BaAu2 in P6/mmm, hexagonal; r2SCAN+D3(BJ); average electron speed at the Fermi level 7.501 10⁵ m/s
CsCl-type AlSb; r2SCAN (remark: doubtful); average electron speed at the Fermi level 13.99 10⁵ m/s
CuIn in P4/mmm, tetragonal, initial space group Cmmm; PBE (remark: doubtful); average electron speed at the Fermi level 10.70 10⁵ m/s
LiCuIn2 in F-43m; LDA (remark: doubtful); average electron speed at the Fermi level 11.17 10⁵ m/s
SrInSi2 in P4/mmm, tetragonal, pressure: 0.5 GPa; PBE+SOC (remark: doubtful); average electron speed at the Fermi level 7.383 10⁵ m/s
CoAgAl in I4mm, tetragonal, uniaxial strain ε = +1.6% along [001]; RPBE; average electron speed at the Fermi level 4.316 10⁵ m/s
CaSnGe2 in P4/mmm; r2SCAN (remark: doubtful); average electron speed at the Fermi level 7.114 10⁵ m/s
GaBSb2 in C2/m; PBE (remark: doubtful); average electron speed at the Fermi level 9.752 10⁵ m/s
Cd2SSe in R-3m; LDA; average electron speed at the Fermi level 3.796 10⁵ m/s
TlSe in P63/mmc, hexagonal, atoms initially in the NiAs-type arrangement; MS2 (remark: doubtful); average electron speed at the Fermi level 7.238 10⁵ m/s
HfTiGe2 in Amm2, orthorhombic, under biaxial strain of +1% in the (001) plane; PBE (remark: doubtful); average electron speed at the Fermi level 3.840 10⁵ m/s
InTlNSb in P3m1, trigonal; PBE+D3(BJ) (remark: doubtful); average electron speed at the Fermi level 5.876 10⁵ m/s
L11 NiCu in R-3m, rhombohedral; PBE; average electron speed at the Fermi level 3.424 10⁵ m/s; relative energy E_rel (reference: P-6m2 structure) -14.01 meV per atom
AuIn in P4/mmm, tetragonal; PBE+D3 (remark: doubtful); average electron speed at the Fermi level 9.580 10⁵ m/s
NiGeSe2 in P4mm, tetragonal; r2SCAN+rVV10; average electron speed at the Fermi level 4.789 10⁵ m/s
NbMo2 in P-3m1, trigonal; PBE (remark: doubtful); average electron speed at the Fermi level 7.331 10⁵ m/s
Li2Zn in P6/mmm, hexagonal; WC (remark: doubtful); average electron speed at the Fermi level 6.945 10⁵ m/s
HfN in P63/mmc, +2.4% uniaxial strain along [0001]; PBE (remark: doubtful); average electron speed at the Fermi level 5.025 10⁵ m/s
NbZrN2 in P-6m2, hexagonal; PBE (remark: doubtful); average electron speed at the Fermi level 4.268 10⁵ m/s
CdAgCu2 in P4/mmm; PBEsol (remark: doubtful); average electron speed at the Fermi level 11.25 10⁵ m/s
Ag2PdAl in P3m1, trigonal, pressure: 2.5 GPa; r2SCAN (remark: doubtful); average electron speed at the Fermi level 9.200 10⁵ m/s
CaCuOS in Pmmm, orthorhombic, pressure: 3 GPa; PBE; average electron speed at the Fermi level 6.011 10⁵ m/s
YAl3 in Fm-3m; r2SCAN (remark: doubtful); average electron speed at the Fermi level 7.805 10⁵ m/s
MoNiP2 in P-3m1, trigonal; PBEsol (remark: doubtful); average electron speed at the Fermi level 4.743 10⁵ m/s
Pt2CuIn in P4/mmm, tetragonal, uniaxial strain ε = -1% along [100]; PW91 (remark: doubtful); average electron speed at the Fermi level 5.748 10⁵ m/s
PdAu2Cu in P3m1, trigonal, pressure: 8 GPa; revTPSS (remark: doubtful); average electron speed at the Fermi level 7.958 10⁵ m/s
Eu2HgCd in Fm-3m, cubic, in the unit cell of Eu2HgIn; LDA; average electron speed at the Fermi level 4.929 10⁵ m/s; maximum local spin moment 7.056 Bohr magnetons
Si in P63/mmc, hexagonal; LAK (remark: doubtful); average electron speed at the Fermi level 15.69 10⁵ m/s
CoMn in Pm-3m, cubic; PBE (remark: doubtful); average electron speed at the Fermi level 3.007 10⁵ m/s
TiSi in P63/mmc, hexagonal; PBEsol; average electron speed at the Fermi level 3.013 10⁵ m/s; isotropic shear modulus μ (Hill approximation) 37.96 GPa; E_VRH 102.6 GPa; relative energy E_rel (reference: Cmmm structure) 208.9 meV per atom; vs measured: TiSi (Pnma): Young's modulus = 264 GPa (polycrystal, nanoindentation at 50 mN)
HfMoN2 in P-3m1; PBEsol (remark: doubtful); average electron speed at the Fermi level 3.478 10⁵ m/s
Mo2RhPt in Pmm2, orthorhombic; RPBE (remark: doubtful); average electron speed at the Fermi level 4.186 10⁵ m/s